Calculated properties

Calculations on Cu1 In1 Te2 (space group Pmn2₁) (+1.5% biaxial strain in the (001) plane) with DFT-PBEsol yield a V/N of 30.0 Å^3/atom. Experiment gives unstrained Cu1 In1 Te2 (I-42d) a volume of 29.33 Å³/atom (diffraction).